[MACE-MPA-0 (machine-learned potential)] Si2CO6 (space group C2, #5): incompressibility = 90 GPa
[GFN1-xTB (tight binding)] ordered In0.4Ga0.4Al0.2P (space group R3m, #160): incompressibility = 70 GPa
[GGA-PBEsol] ordered CdS0.5Te0.5 (space group R3m, #160): incompressibility = 49 GPa
[SevenNet-0 (machine-learned potential)] Hg2BeSTe2 (space group Imm2, #44) (remark: doubtful: it relaxed to a cell whose proportions differ from the given one's by over 8%): incompressibility = 44 GPa
[GGA-PBEsol] Zn3SeTe2 (space group I-4m2, #119): incompressibility = 55 GPa
[MACE-MPA-0 (machine-learned potential)] CoNiF4 (space group Cmmm, #65): incompressibility = 95 GPa
[PET-OMat-S (machine-learned potential)] BiPb2TaO6 (space group C2/m, #12): incompressibility = 118 GPa
[r²SCAN] GaAlO3 (space group Pm-3m, #221): incompressibility = 190 GPa
[MACE-MPA-0 (machine-learned potential)] YAlN2 (space group P3m1, #156): incompressibility = 129 GPa
[PET-OMAD-S (machine-learned potential)] InGa3Al2P6 (space group P3m1): incompressibility = 77 GPa
[r²SCAN] wurtzite AlN: incompressibility = 212 GPa; vs experiment: bulk modulus = 210 GPa (wurtzite, derived from measured elastic constants)
[SevenNet-l3i5 (machine-learned potential)] GaAlPSb (space group R3m): incompressibility = 54 GPa
[SevenNet-0 (machine-learned potential)] LaLuCu2O4 (space group C2/m, #12): incompressibility = 103 GPa
[GGA-PBEsol] CsSn2AsBr2 (space group P-6m2): incompressibility = 31 GPa
[MACE-MPA-0 (machine-learned potential)] GaBP2 (space group P-4m2, #115): incompressibility = 96 GPa
[r²SCAN] fcc Co: incompressibility = 210 GPa; vs experiment: bulk modulus = 182 GPa (300 K)
[r2SCAN+D3(BJ)] InGaSe2 (space group R3m): incompressibility = 32 GPa
[GGA-PBE] wurtzite GaSb (space group P63mc, #186), at 0.5 GPa: incompressibility = 47 GPa; vs experiment: GaSb (zincblende, F-43m) at ambient pressure: bulk modulus = 57 GPa
[GGA-PBEsol] ScH2Cl (space group P6/mmm): incompressibility = 74 GPa
[MACE-MPA-0 (machine-learned potential)] Al3As2Sb (space group P3m1, #156), on the lattice of Ga3As2Sb: incompressibility = 59 GPa
[GGA-PBEsol] ScGaO3 (space group Pm-3m, #221): incompressibility = 201 GPa
[PET-OMat-S (machine-learned potential)] Y4InN5 (space group Immm, #71): incompressibility = 149 GPa
[GGA-PBE] NiAg (space group P4/mmm): incompressibility = 132 GPa
[MACE-MPA-0 (machine-learned potential)] Tl2CdSe2O6 (space group R-3m, #166): incompressibility = 49 GPa
[SevenNet-0 (machine-learned potential)] ordered Sc0.6In0.4N (space group I4/mmm, #139): incompressibility = 192 GPa
[SevenNet-0 (machine-learned potential)] SnPb3CGe3 (space group Cm, #8): incompressibility = 45 GPa
[PET-OMat-S (machine-learned potential)] Na2HfVO4 (space group P4/mmm, #123): incompressibility = 151 GPa
[GGA-PBE] Mn (space group Im-3m, #229) (remark: not the ground state): incompressibility = 252 GPa; vs experiment: Mn (α, I-43m): bulk modulus = 120 GPa
[MACE-MPA-0+D3(BJ) (machine-learned potential)] ScGaAl2O6 (space group R3, #146): incompressibility = 208 GPa
[PET-MAD-S 1.6 (machine-learned potential)] WC-type NbN, on the lattice of WN: incompressibility = 314 GPa; vs experiment: unstrained NbN (hexagonal epsilon-NbN, P63/mmc): bulk modulus = 360 GPa (powder, synchrotron XRD in diamond-anvil cell)
[AM05] CuAu-I ordered In0.5Ga0.5As: incompressibility = 58 GPa
[PET-MAD-S 1.6 (machine-learned potential)] CaZnBiF (space group P4/nmm) (remark: doubtful: the cell is unstable against strain in DFT): incompressibility = 48 GPa